Experimentally, Ti (P63/mmc) has a work function of 4.33 eV. The (10-10) surface of α-Ti [No. 194] (15.1 Å slab) was studied in DFT (LDA), where its work function equals 3.92 eV.
Within DFT-PBEsol, the (1 1 1) surface of pyrite-type PtSb2 [No. 205] (3.7 Å slab) is found to have a work function of 4.34 eV.